Computed values

PtAu in #129, 4 + 4 superlattice
functional: r2SCAN meta-GGA
resistivity ρ at 300 K: 12 μΩ cm
expt.: Au0.5Pt0.5 (alloy): resistivity 43.5 μΩ cm (quenched single-phase solid solution, approximate maximum near 50% Au)

Cu₃As₂O₈ in #2
functional: HSE06 hybrid DFT
remark: not the ground state; without LO-TO splitting
highest Γ-point phonon frequency: 904 cm-1

CdHgZn₂S₄ in #160
functional: GGA-PBEsol
remark: doubtful
mean high-frequency relative permittivity: 7.319
direction-averaged n(0): 2.705

LaIr in #194
functional: HISS
density of states N(E) averaged over approximately E_F ± 0.2 eV: 0.304 states/eV per atom
average Fermi velocity: 5.205 10⁵ m/s

Sc₃Au₂Zn₃ in #189
functional: r2SCAN meta-GGA
density of states N(E) averaged over approximately E_F ± 0.2 eV: 0.727 states/eV per atom

CaCu₂As₂ in #164
functional: GGA-PBEsol
lowest Γ-point phonon frequency excluding acoustic modes (imaginary reported as negative): 48.14 cm-1

La₂YTl₃S₃TeSe₂ in #1
functional: TM
volume: 30 A^3/atom

VTe₂ in #187, +2% biaxial strain in the (0001) plane, other dimensions held
functional: r2SCAN meta-GGA
calculated energy gap: 0.0 eV

NbTiSi₂ in #31
functional: HSE06 hybrid DFT
density of states N(E) averaged over approximately E_F ± 0.2 eV: 0.390 states/eV per atom

Ca₄TaNbN₆ in #5
functional: r2SCAN meta-GGA
conduction-band effective mass: 0.38 m_0

CaNi2As2 in I4/mmm
functional: PBEsol+DMFT
calculated energy gap: 0.0 eV
expt.: band gap 0 eV (a metal, no gap)

W4MoN5 in P-6m2
functional: GGA-PBEsol
lowest Γ-point phonon frequency excluding acoustic modes (imaginary reported as negative): 51.66 cm-1

SbAs₃N₄O₄ in #1
functional: GGA-PBEsol
conduction-band effective mass: 0.52 m_0

Sc₂InGaO₆ in #164
functional: SG4
conduction-band effective mass: 0.29 m_0

Cu₂O₃ in #43
functional: HSE06 hybrid DFT
calculated energy gap: 1.7 eV

TaNbPd₃ in #63, on the lattice of TaNbAu3
functional: GGA-PBEsol
density of states N(E) averaged over approximately E_F ± 0.2 eV: 0.720 states/eV per atom